Calculated properties

Q: What does PET-OMat-S (machine-learned potential) give for PrInSe2 (space group Amm2, orthorhombic)?
A: The bulk modulus K is 55 GPa.

Task: estimate the LDA result for Ga2AlBAs4 (space group P-42m, tetragonal).
Answer: bulk modulus K 88 GPa

Task: estimate the PBEsol result for SrHfCoAs2 (space group I-4m2, tetragonal).
Answer: bulk modulus K 71 GPa

Q: What does PBEsol give for K4Li4SeS3 (space group I4mm)?
A: The bulk modulus K is 29 GPa.

Q: What does PBEsol give for NaCl-type yttrium monosulfide?
A: The bulk modulus K is 104 GPa.
Experimentally, it has a bulk modulus of 96.9 GPa (single crystal, sound velocity at 30 MHz).

Q: What does HISS give for Sr6Bi3IBr2 (space group C2/m, monoclinic)?
A: The bulk modulus K is 22 GPa.

Q: What does HSE06 give for CaRu2GeAs (space group I4mm, tetragonal)?
A: The bulk modulus K is 118 GPa.

Q: What does PBEsol give for ScTiN2 (space group R-3m, rhombohedral)?
A: The bulk modulus K is 256 GPa.